In the lab, unstrained CdGa2Te4 (I-4) shows a volume of 31.32 Å³/atom (diffraction).
Task: estimate the PET-OMAD-S+D3(BJ) (machine-learned potential) result for defect chalcopyrite CdGa2Te4 [I-4] (-1% equibiaxial strain in (100)).
Answer: mean atomic volume 29.3 Å3/atom

Task: estimate the PET-OMat-S (machine-learned potential) result for tetragonal RbAgCuBr4 [P4_2/mmc] (-2% equibiaxial strain in (100)).
Answer: mean atomic volume 36.0 Å3/atom